| Formula | Space group | Method | Cell volume per atom [Å3/atom] | experiment |
|---|---|---|---|---|
| ZnBePN3 | Pna21 | r2SCAN | 9 | - |
| BaCuInS3 | Pmn21 | r2SCAN+rVV10 | 25 | - |
| RbLa3Hf4Ta2Te2O24 | P-3 | r2SCAN | 15 | - |
| Ca8Pd7ThF48 | R-3 | HSE06 | 16 | - |
| Dy5Tm3Ir2In2 | F-43m | r2SCAN | 26 | - |
| Rh3Pt2Ge | P3m1 | r2SCAN+rVV10 | 14 | - |
| Ba4Mn4(P2NO6)(P2O7)3 | P1 | r2SCAN+U | 13 | - |
| hafnium diarsenide (HfAs2) | Pnma | r2SCAN | 19 | - |
| Sr10Sb2Te7 | Cmcm | r2SCAN+rVV10 | 38 | - |
| Ag15MgCd8AlGe7Se32 | P1 | HSEsol | 26 | - |
| Zr3Te7 | Pmmn | r2SCAN+rVV10 | 32 | - |
| Zr2In | P63/mmc | r2SCAN | 22 | - |
| AuCu3-type lanthanum tristannide | - | r2SCAN | 28 | volume = 27.17 Å³/atom (diffraction) |
| Gd6MnO12 | R-3 | r2SCAN | 14 | - |
| Y2Bi12HfRuO24 | R-3 | r2SCAN | 17 | - |
| Li7CuAl8O16 | R-3m | HSE06 | 8 | - |